First-principles data

Within DFT (r2SCAN), GeSi3 (P-4m2) (+2.4% uniaxial strain along [100]) is found to have a lattice constant c of 10.88 Å, a density of 3.103 g/cm³, a mean distance to the nearest neighbour of 2.377 Å, a shortest distance from Si to its first shell of neighbours of 2.362 Å, a longest distance from Si to its first shell of neighbours of 2.416 Å and a mean transverse strain of -0.466 %.

TeS2 (R-3m) (+3.6% uniaxial strain along [11-20]) was studied in HSE06+D3, where its lattice constant c equals 18.27 Å, its density equals 4.137 g/cm³, its mean distance to the nearest neighbour equals 2.651 Å, its shortest distance from S to its first shell of neighbours equals 2.651 Å, its longest distance from S to its first shell of neighbours equals 2.672 Å and its mean transverse strain equals -0.975 %.

Within hybrid DFT (HSE06), scheelite-type ZrGeO<sub>4</sub> (+1.6% biaxial strain in the (100) plane) is found to have a lattice constant c of 10.72 Å, a density of 5.949 g/cm³, a mean distance to the nearest neighbour of 1.834 Å, a shortest distance from O to its first shell of neighbours of 1.772 Å, a longest distance from O to its first shell of neighbours of 1.776 Å and a strain normal to the (100) plane of -1.216 %. As measured, unstrained ZrGeO4 (scheelite type, I41/a) has a = 4.87, c = 10.57 Å.

Within DFT (r2SCAN), alpha-Ga<sub>2</sub>O<sub>3</sub> (R-3c, #167) (+2% biaxial strain in the (10-10) plane) is found to have a lattice constant c of 13.74 Å, a density of 6.253 g/cm³, a mean distance to the nearest neighbour of 1.936 Å, a shortest distance from Ga to its first shell of neighbours of 1.933 Å, a longest distance from Ga to its first shell of neighbours of 2.117 Å and a strain normal to the (10-10) plane of -1.500 %. In experiments on unstrained Ga2O3 (corundum, R-3c), the density is 6.44 g/cm³ (calculated from unit cell). In experiments on unstrained Ga2O3 (α, R-3c), a = 4.98, c = 13.43 Å.

Within DFT (r2SCAN), Au2SnSb (R-3m) (-1.5% biaxial strain in the (11-20) plane) is found to have a lattice constant c of 18.91 Å, a density of 11.55 g/cm³, a mean distance to the nearest neighbour of 2.802 Å, a shortest distance from Sb to its first shell of neighbours of 2.811 Å, a longest distance from Sb to its first shell of neighbours of 2.854 Å and a strain normal to the (11-20) plane of 1.881 %.

Within HSE06+D3, Be1 Se1 (P4/nmm, #129) (+1% uniaxial strain along [100]) is found to have a lattice constant c of 5.732 Å, a density of 3.892 g/cm³, a mean distance to the nearest neighbour of 2.242 Å, a shortest distance from Be to its first shell of neighbours of 2.242 Å, a longest distance from Be to its first shell of neighbours of 2.251 Å and a mean transverse strain of -0.202 %. Measurements on unstrained Be1 Se1 (sphalerite, F-43m) find a density of 4.315 g/cm³.

wurtzite CdSe (+1% biaxial strain in the (10-10) plane) was studied in hybrid DFT (HSE06), where its lattice constant c equals 7.159 Å, its density equals 5.427 g/cm³, its mean distance to the nearest neighbour equals 2.663 Å, its shortest distance from Cd to its first shell of neighbours equals 2.663 Å, its longest distance from Cd to its first shell of neighbours equals 2.678 Å and its strain normal to the (10-10) plane equals -1.041 %. Measurements on unstrained CdSe (cadmoselite (β), P63mc) find a density of 5.6 g/cm³. Measurements on unstrained CdSe (wurtzite, P63mc) find a = 4.3, c = 7.002 Å.

F6 Hg1 Na1 Rb1 (P312, #149) was studied in DFT (r2SCAN) (remark: doubtful: two programs disagree under PBEsol), where its lattice constant c equals 5.912 Å.

chalcopyrite CdSiAs2 (I-42d) (-1% biaxial strain in the (100) plane) was studied in hybrid DFT (HSE06), where its lattice constant c equals 10.85 Å, its density equals 5.077 g/cm³, its mean distance to the nearest neighbour equals 2.428 Å, its shortest distance from Cd to its first shell of neighbours equals 2.643 Å, its longest distance from Cd to its first shell of neighbours equals 2.645 Å and its strain normal to the (100) plane equals 0.968 %. Experimentally, unstrained CdSiAs2 (chalcopyrite, I-42d) has a = 5.884, c = 10.882 Å (298 K) and a density of 5.12 g/cm³ (298 K, X-ray).

Al2 Ru3 W1 (P4/mmm, #123) (+1% biaxial strain in the (100) plane) was studied in DFT (r2SCAN), where its lattice constant c equals 9.205 Å, its density equals 10.73 g/cm³, its mean distance to the nearest neighbour equals 2.607 Å, its shortest distance from Al to its first shell of neighbours equals 2.567 Å, its longest distance from Al to its first shell of neighbours equals 3.174 Å and its strain normal to the (100) plane equals -0.932 %.

Al1 I4 Li1 (I-4, #82) (-0.5% biaxial strain in the (100) plane) was studied in hybrid DFT (HSE06), where its lattice constant c equals 11.34 Å, its density equals 3.458 g/cm³, its mean distance to the nearest neighbour equals 2.590 Å, its shortest distance from I to its first shell of neighbours equals 2.550 Å, its longest distance from I to its first shell of neighbours equals 2.794 Å and its strain normal to the (100) plane equals 0.699 %.

Li2 O1 (P4<sub>2</sub>/mnm, #136) (-1.5% uniaxial strain along [100]) was studied in DFT-PBEsol, where its lattice constant c equals 3.062 Å, its density equals 1.768 g/cm³, its mean distance to the nearest neighbour equals 1.888 Å, its shortest distance from O to its first shell of neighbours equals 1.888 Å, its longest distance from O to its first shell of neighbours equals 1.909 Å and its mean transverse strain equals 0.683 %. Experiment gives unstrained Li2 O1 (fluorite, Fm-3m) a density of 2.01 g/cm³ (X-ray).

Within DFT (r2SCAN), β-Sn (-1.2% uniaxial strain along [100]) is found to have a lattice constant c of 3.195 Å, a density of 7.167 g/cm³, a mean distance to the nearest neighbour of 3.043 Å, a shortest distance from Sn to its first shell of neighbours of 3.043 Å, a longest distance from Sn to its first shell of neighbours of 3.195 Å and a mean transverse strain of 0.500 %. Measurements on unstrained Sn (white, tetragonal, I41/amd) find a density of 7.31 g/cm³ (298 K). Measurements on unstrained Sn (β (white tin), body-centred tetragonal, I41/amd) find a = 5.831, c = 3.181 Å.

Ca1 Cu2 Ge1 Te4 (I-42m, #121) (-1.6% biaxial strain in the (100) plane) was studied in hybrid DFT (HSE06), where its lattice constant c equals 11.20 Å, its density equals 5.143 g/cm³, its mean distance to the nearest neighbour equals 2.660 Å, its shortest distance from Ge to its first shell of neighbours equals 2.590 Å, its longest distance from Ge to its first shell of neighbours equals 2.590 Å and its strain normal to the (100) plane equals 2.051 %.

Within DFT (r2SCAN), β-MoGe<sub>2</sub> (-1.2% uniaxial strain along [100]) is found to have a lattice constant c of 8.208 Å, a density of 8.938 g/cm³, a mean distance to the nearest neighbour of 2.665 Å, a shortest distance from Ge to its first shell of neighbours of 2.653 Å, a longest distance from Ge to its first shell of neighbours of 2.777 Å and a mean transverse strain of 0.261 %. When unstrained MoGe2 (β, I4/mmm) is measured, a = 3.313, c = 8.195 Å (X-ray diffraction). When unstrained MoGe2 (β, MoSi2 type, I4/mmm) is measured, the density is 8.91 g/cm³ (X-ray).

Within DFT (r2SCAN), ordered Mg<sub>0.4</sub>Cd<sub>0.6</sub>Te (I-4m2, #119) (+0.8% uniaxial strain along [100]) is found to have a lattice constant c of 32.27 Å, a density of 4.893 g/cm³, a mean distance to the nearest neighbour of 2.816 Å, a shortest distance from Cd to its first shell of neighbours of 2.838 Å, a longest distance from Cd to its first shell of neighbours of 2.846 Å and a mean transverse strain of -0.274 %.

Within DFT (r2SCAN), Ba2Ag2In (Immm) (remark: doubtful: two programs disagree under PBEsol) is found to have a lattice constant c of 10.09 Å.

Within r2SCAN+D3(BJ), H1 Sb1 Si1 (R3m, #160) (remark: doubtful: two programs disagree under rev-vdW-DF2) is found to have a lattice constant c of 14.92 Å.

Within DFT (r2SCAN), ordered Cs0.5RbK0.5S (P-4m2) (+2.4% uniaxial strain along [100]) is found to have a lattice constant c of 7.756 Å, a density of 2.836 g/cm³, a mean distance to the nearest neighbour of 3.336 Å, a shortest distance from K to its first shell of neighbours of 3.284 Å, a longest distance from K to its first shell of neighbours of 3.363 Å and a mean transverse strain of -0.790 %.

Ag3 Al2 Cd3 (P-62m, #189) was studied in DFT (r2SCAN) (remark: doubtful: two programs disagree under PBEsol), where its lattice constant c equals 2.891 Å.

ordered Mg<sub>0.4</sub>Zn<sub>0.6</sub>Se<sub>0.6</sub>Te<sub>0.4</sub> (R3m, #160) was studied in hybrid DFT (HSE06) (remark: doubtful: two programs disagree under PBEsol), where its lattice constant c equals 52.18 Å.

KNaTiF6 (P312) (+2% biaxial strain in the (10-10) plane) was studied in DFT (r2SCAN), where its lattice constant c equals 5.480 Å, its density equals 2.466 g/cm³, its mean distance to the nearest neighbour equals 2.010 Å, its shortest distance from F to its first shell of neighbours equals 1.875 Å, its longest distance from F to its first shell of neighbours equals 1.880 Å and its strain normal to the (10-10) plane equals -1.742 %.

B2 Co3 Sc1 (P6/mmm, #191) (+1% uniaxial strain along [11-20]) was studied in DFT (r2SCAN), where its lattice constant c equals 2.898 Å, its density equals 6.691 g/cm³, its mean distance to the nearest neighbour equals 2.157 Å, its shortest distance from Co to its first shell of neighbours equals 2.024 Å, its longest distance from Co to its first shell of neighbours equals 2.027 Å and its mean transverse strain equals -0.280 %. As measured, unstrained B2 Co3 Sc1 (P6/mmm) has a = 4.889, c = 2.977 Å (diffraction).

Within DFT (r2SCAN), CaZn7O8 (P3m1) (+0.75% biaxial strain in the (10-10) plane) is found to have a lattice constant c of 5.290 Å, a density of 5.212 g/cm³, a mean distance to the nearest neighbour of 1.982 Å, a shortest distance from Zn to its first shell of neighbours of 1.945 Å, a longest distance from Zn to its first shell of neighbours of 2.011 Å and a strain normal to the (10-10) plane of -0.907 %.